First-principles data

According to rev-vdW-DF2, neutral interstitial Sc in tetragonal Ga9Hf2Sc (#123) (48-atom cell, from the pure elements) (remark: doubtful: it includes the strain energy of another functional's geometry) has a defect formation energy of 1.59 eV.

According to SevenNet-l3i5 (machine-learned potential), tetragonal CuGa2Ru (#123) (remark: doubtful: it relaxed to a cell whose proportions differ from the given one's by over 8%) has a volume of 14.2 Å³/atom.

According to DFT (r2SCAN), a neutral vacant Sn site (site 4 of 4) in orthorhombic ordered Sn0.5Si0.125Ge0.375 (#25) (32-atom cell) has a mean outward shift of the defect site's first shell of neighbours of -0.656 Å and a largest shift of a host atom of 2.236 Å.

According to PET-OMAD-S+D3(BJ) (machine-learned potential), monoclinic Cd2Rb2SSe2 (#12) has an energy of formation of -0.89 eV/atom.

According to DFT (r2SCAN), a (10-10)-oriented rhombohedral InPt4Sc3 surface (#166) (5.3 Å film) has a surface energy of 1.36 J/m2.

According to DFT (r2SCAN), orthorhombic Al3Cu3Nb2Ni3Ti (#44) has a density of states within about 0.4 eV of the Fermi level of 0.396 states/eV per atom, a shear modulus (Hill average) of 63.35 GPa, a Young's modulus (Hill average) of 169.8 GPa, an energy of mixing from TiNiCuAl and NbNiCuAl in the F-43m structure of -15.04 meV/atom, a Poisson's ratio (Hill average) of 0.340 and a longitudinal speed of sound in a polycrystal of 6.075 km/s.

According to DFT-PBEsol, neutral interstitial In in cubic Cr4InNiSe8 (#216) (28-atom cell, from the pure elements) (remark: doubtful) has a defect formation energy of 1.20 eV.

At the DFT-PBEsol level, a (11-20)-oriented trigonal CNTa2 surface (#156) (8.1 Å film) shows a surface energy of 1.84 J/m2.

At the MACE-MPA-0 (machine-learned potential) level, hexagonal Al2BFe6 (#189) shows an elastic constant C44 of 96.55 GPa, a Poisson's ratio (Hill average) of 0.317, a longitudinal speed of sound in a polycrystal of 6.146 km/s, a transverse speed of sound in a polycrystal of 3.182 km/s and an elastic Debye temperature of 470.9 K.

At the DFT (r2SCAN) level, substitutional Ru on the Cu site in orthorhombic CuO2Sr (1 in 8) (remark: doubtful: the cells may be in different spin or electronic states, so their differences needn't come from the stated change) shows a substitution energy of 0.59 eV.

At the DFT-PBEsol level, orthorhombic GdO3V (#62) (remark: not the ground state) shows an energy of formation of -2.97 eV/atom.

According to hybrid DFT (HSE06), substitutional I on the Te site (site 5 of 7) in triclinic Cd5HgMgTe7 (#1) (1 in 14) (remark: doubtful: it includes the strain energy of another functional's geometry) has a substitution energy of 1.01 eV.

At the hybrid DFT (HSE06) level, a slab cut parallel to the (010) plane of I5InTl4 (about 10 Å thick, with Ag for the outermost In) shows an ionization energy of 5.41 eV.

According to hybrid DFT (HSE06), a (100)-oriented orthorhombic CaMnOS surface (#36) (3.7 Å film) (remark: not the ground state) has a largest spin moment on one atom of 4.069 μB.

At the DFT-PBEsol level, tetragonal BaCrO4 (#141) shows a volume of 17.5 Å³/atom. Measurements on BaCrO4 (Pnma) find a volume of 15.38 Å³/atom (diffraction).

According to optB86b-vdW, monoclinic Ag2Au6InSb (#5) (remark: doubtful: it includes the strain energy of another functional's geometry) has an energy of formation of -0.05 eV/atom.

At the hybrid DFT (HSE06) level, tetragonal CuNiSn4 (#123) shows a density of states within about 0.4 eV of the Fermi level of 0.334 states/eV per atom.

At the hybrid DFT (HSE06) level, a neutral Fe-on-I antisite in cubic FeIK2O6 (#225) (40-atom cell) (remark: not the ground state) shows a theoretical widest gap near the Fermi level of 0.475 eV, a theoretical gap between filled and empty levels of 0.366 eV, a net spin moment of the cell of 25 μB and a largest spin moment on one atom of 4.235 μB.

At the DFT-PBEsol level, orthorhombic ordered Hg0.5Zn0.5S (#33) shows a lowest optical phonon at the zone centre (negative if imaginary) of 31.10 cm⁻¹.

At the EAM (force field) level, the (010) surface of W2Mo13 (P-1) (12.8 Å film) (remark: doubtful: a label or description may not fit the structure that was computed) shows a surface energy of 2.53 J/m2.

At the HSE06+D3 level, a sheet of BSe (P-3m1) (1 layer) (remark: doubtful) shows a mean electron mass of 0.29 m_e.

According to DFT (LDA), tetragonal LaMgSn (#139) (remark: doubtful: the average over energy may be far from the value at the Fermi level itself, and can even change the other way) has a density of states within about 0.4 eV of the Fermi level of 0.504 states/eV per atom.

According to r2SCAN+SOC, Te substituting for Se (4-fold site) in CuBiSe2 (Pnma) (1 in 16) (remark: doubtful: it includes the strain energy of another functional's geometry) has a substitution energy of 0.38 eV.

At the MS1 level, substitutional C on the N site (next to 3 In, 2 Sc and 1 Y) in orthorhombic ordered YSc0.5In0.5N2 (#25) (1 in 16) (remark: doubtful: it includes the strain energy of another functional's geometry) shows a substitution energy of 3.28 eV.